Calculated properties

crystal	space group	functional	polycrystalline shear modulus in the Voigt-Reuss-Hill approximation [GPa]	Young's modulus E in the Hill approximation [GPa]	elastic stiffness coefficient c11 [GPa]	elastic stiffness coefficient c12 [GPa]	elastic stiffness coefficient c44 [GPa]	observed
cubic calcium titanate	Pm-3m	GGA-PBE	105.2	262.9	331.1	96.63	97.85	CaTiO3 (Pnma): shear modulus 106 GPa (ultrasonic interferometry)